compound  symmetry  system  observed  theory  mean atomic volume [Å³/atom]
LiPaUO6  C2/m  -  -  r²SCAN  12.1
Zn2Al2O5  Pmc21  -  -  r²SCAN  9.7
AlGe3MoN5  P1  -  -  r²SCAN  12.5
BaNb2Co2As4  P21/m  -  -  r²SCAN  20.0
Cd3IrO6  P2/c  -  -  r²SCAN  12.4
Zr3Cd2B4  R-3m  -  -  r²SCAN  14.2
SrZnTeO5  C2/c  -  -  r2SCANh  13.5
Cu2Au2TiO4  P2/m  -  -  r2SCAN+U  12.5
InAlNbSe5  P-1  -  -  r2SCAN+rVV10  25.4
Ca3TiO5  P4/mbm  -  -  r²SCAN  12.8
MgZnBeO3  P6322  -  -  r²SCAN  9.1
Magnéli phase Ti6O11  P-1  -  volume = 10.53 Å³/atom (diffraction)  r2SCAN+U  10.7
HfNbMoAu  P4/nmm  -  -  r²SCAN  18.0
Cs4Fe2Mo2O11  P21/m  -  -  r²SCAN  23.9
Na2HfSiO5  P21/c  no spin  -  r²SCAN  13.1
WMnB  Pnma  -  -  r²SCAN  10.6
Y2Si5  R-3m  -  -  r²SCAN  19.6
ZrNbWN5  Pbca  -  -  r²SCAN  13.2
Sr3Cu2O4  Cmcm  -  -  r²SCAN  15.0
Mn2Fe3Ge3  Cmcm  -  -  r²SCAN  13.3
In2Ge  P-3m1  -  -  GGA-PBEsol  25.8
Pb2InGaTe5  P21/c  -  -  r2SCAN+rVV10  35.8
Al7C  R-3  non-spin-polarized  -  r²SCAN  14.6
ThTc2O6  Pnma  -  -  r²SCAN  12.4
MnCoAl  P4mm  -  -  r²SCAN  12.2
La2NiSnS6  Pmn21  -  -  r2SCAN+rVV10  20.7
ordered GeSe0.5S0.5  P21/m  -  -  r2SCAN+rVV10  22.1
Mn3InGaAs4  P-42m  -  -  r2SCAN+rVV10  22.9
MgMn7O12  Pa-3  -  -  r2SCAN+U  10.4
YCu3O3  Pnna  -  -  HSE  13.7
SrGeO2  P-1  -  -  r²SCAN  16.4
Fe3C4H6S3  C2/m  -  -  GGA-PBEsol  12.5